DFT results

At the WC level, ZnTe (+1% biaxial strain parallel to (001)) shows a hole mass (harmonic mean over directions) of 0.174 m_e. Measurements on unstrained ZnTe (F-43m) find a hole mass of 0.6 m_e (300 K). According to LDA (VWN), Cu2O (Pn-3m) has a hole mass (harmonic mean over directions) of 0.349 m_e. Experimentally, it has a hole mass of 0.58 m_e (cuprite). At the PBE+D3(BJ) level, cubic BAs (at p = 3 GPa) shows a hole mass (harmonic mean over directions) of 0.235 m_e. At the LDA (VWN) level, half-Heusler ScNiSb (F-43m) (remark: doubtful: the gap is so narrow that the bands may be inverted) shows a hole mass (harmonic mean over directions) of 0.355 m_e. According to GGA-PBEsol, ZnO (F-43m) (at p = 10 GPa) has a hole mass (harmonic mean over directions) of 0.385 m_e, a shear modulus (Hill average) of 29.38 GPa, a Young's modulus (Hill average) of 83.82 GPa, an elastic constant C11 of 206.8 GPa and an elastic constant C12 of 182.1 GPa. As measured, ZnO (hexagonal, P63mc) at ambient pressure has a Young's modulus of 122 GPa (293 K, polycrystal average from single-crystal data). As measured, ZnO (wurtzite, P63mc) at ambient pressure has a hole mass of 0.59 m_e. As measured, ZnO (zincite, P63mc) at ambient pressure has a shear modulus of 44.2 GPa (polycrystal, 298 K, 99% dense, ultrasonic interferometry). According to DFT-LDA, MgZnO2 (P3m1) (+1.5% uniaxial strain along [0001]) (remark: doubtful) has a hole mass (harmonic mean over directions) of 0.759 m_e. At the GGA-PBEsol level, rorisite (CaFCl) (P4/nmm) (-3% biaxial strain in the (001) plane) (remark: doubtful) shows a hole mass (harmonic mean over directions) of 5.131 m_e. According to PBE+D3(BJ)+SOC, B1 BaS (+1% biaxial strain parallel to (001)) has a hole mass (harmonic mean over directions) of 0.567 m_e. At the LDA (VWN) level, BaAgSF (P4/nmm) shows a hole mass (harmonic mean over directions) of 0.738 m_e. According to GGA-PBE, CaZn₂As₂ (P-3m1) (at p = 6 GPa) has a hole mass (harmonic mean over directions) of 0.158 m_e. At the DFT-LDA level, ordered Ga₀.₅Al₀.₅P (P-4m2) shows a hole mass (harmonic mean over directions) of 0.282 m_e. At the GGA-PBEsol level, TiOS (P2₁3) shows a hole mass (harmonic mean over directions) of 0.639 m_e, a shear modulus (Hill average) of 61.40 GPa, a Young's modulus (Hill average) of 162.6 GPa, an elastic constant C11 of 242.8 GPa and an elastic constant C12 of 109.7 GPa. At the GGA-PBE level, ordered Mg₀.₅Zn₀.₅S₀.₅Se₀.₅ (Pmm2) ((010) plane strained biaxially by +2.4%, remaining dimensions unchanged) shows a hole mass (harmonic mean over directions) of 0.400 m_e, an energy relative to the unstrained cell of 9.783 meV/atom and a mean in-plane stress, positive in tension of 2.817 GPa. At the TASK level, wurtzite BeO (P63mc) (at 6 GPa) shows a hole mass (harmonic mean over directions) of 1.073 m_e. At the AM05 level, zinc-blende ZnS (F-43m) (at 6 GPa) shows a hole mass (harmonic mean over directions) of 0.369 m_e. When ZnS (zincblende, F-43m) at ambient pressure is measured, the hole mass is 0.59 m_e (300 K). According to GGA-PBE, Li₂CaPbO₄ (I-42m) has a hole mass (harmonic mean over directions) of 4.857 m_e. According to GFN1-xTB (tight binding), beta-SiC (+2% biaxial strain parallel to (110)) has a hole mass (harmonic mean over directions) of 0.745 m_e, an energy relative to the unstrained cell of 12.67 meV/atom and a mean in-plane stress, positive in tension of 8.757 GPa. As measured, unstrained SiC (3C, F-43m) has a hole mass of 0.45 m_e. According to WC, GaAl₂P₂N (I-4m2) has a hole mass (harmonic mean over directions) of 0.265 m_e. According to DFT-LDA, CaMg₂As₂ (P-3m1) has a hole mass (harmonic mean over directions) of 0.229 m_e. At the GGA-PBE level, antifluorite Li₂Se (-0.8% [001] uniaxial strain) shows a hole mass (harmonic mean over directions) of 0.585 m_e, an energy relative to the unstrained cell of 0.225 meV/atom and a uniaxial stress, positive in tension of -0.474 GPa. According to vdW-DF-C09, In₂AlP₂As (I-4m2) has a hole mass (harmonic mean over directions) of 0.165 m_e. At the GGA-PBE level, ordered Sc₀.₅Al₀.₅N (P4/mmm) (-0.5% [110] uniaxial strain) shows a hole mass (harmonic mean over directions) of 0.285 m_e, an energy relative to the unstrained cell of 0.285 meV/atom and a uniaxial stress, positive in tension of -1.667 GPa. At the WC level, cubic BP (+1.2% biaxial strain parallel to (001)) shows a hole mass (harmonic mean over directions) of 0.272 m_e. At the r²SCAN level, Al₂BP₃ (I-4m2) (+0.5% [100] uniaxial strain) shows a hole mass (harmonic mean over directions) of 0.346 m_e.